DFT results

[vdW-DF-cx] Na2Au(101) slab in I4/mcm, slab thickness = 6.5 Å: density of states within about 0.2 eV of the Fermi level = 0.308 states/eV per atom
[TPSS] HfZrGe2S2 in P4mm, neutral S-on-Ge antisite, 24-atom cell: density of states within about 0.4 eV of the Fermi level = 0.268 states/eV per atom
[optB88-vdW] HfGeO4 in Cmmm: calculated band gap = 1.26 eV
[PBE+D3(BJ)] 1T-HfSe2 in P-3m1, sheet, 1 layer: calculated smallest direct gap = 1.461 eV; vs measured: bulk HfSe2 (1T, P-3m1): smallest direct gap = 2.02 eV (reflectivity)
[r2SCAN0] ordered Mo0.5W0.5O3 in P4mm: calculated band gap = 2.17 eV
[DFT (PBEsol)] lautite (CuAsS) in Pnma, (001) surface, slab thickness = 10.7 Å: work function = 4.87 eV
[PET-OMAD-S (machine-learned potential)] ordered PbSe0.5Te0.5(11-20) slab in R-3m, slab thickness = 6.6 Å: surface energy = 0.55 J/m2
[DFT (PBEsol)] Ti4In2CN in P-3m1, neutral vacant In site, 32-atom supercell: density of states within about 0.4 eV of the Fermi level = 0.528 states/eV per atom
[DFT (PBEsol)] AlB2-type NbB2, Hf substitutional on Nb, biaxial ε_∥ = +1.2% on (0001), doping level 1/8: density of states within about 0.4 eV of the Fermi level = 0.311 states/eV per atom
[r2SCAN meta-GGA] ordered In0.75Ga0.25N in P-43m: formation energy = -0.19 eV/atom
[r2SCAN meta-GGA] YAl4N5 in C2/m, (100) surface, 4.3 Å film: surface energy = 3.27 J/m2
[DFT (PBEsol)] ordered SnS0.5SeTe0.5 in Pm, isolated sheet, thickness of 2 layers: calculated band gap = 0.00 eV
[BLYP] AgBiPCl, S substituting for P in a sheet, under +1% of biaxial strain in its plane, 25% S (remark: doubtful): work function = 3.57 eV
[MACE-MPA-0+D3(BJ) (machine-learned potential)] ordered W0.5Mo0.5Se2 in C2/m, isolated sheet, 1 ML: cleavage energy = 0.48 J/m2
[rVV10] ordered GeSb2Se0.5Te3.5 in Cm, isolated sheet, 1 ML: formation energy = -0.07 eV/atom
[DFT-LDA] ordered Hf0.25Ti0.75Si2 in C222, neutral Hf-on-Ti antisite defect (site 1 of 2), 24-atom simulation cell, with respect to the elemental phases: formation energy = 0.40 eV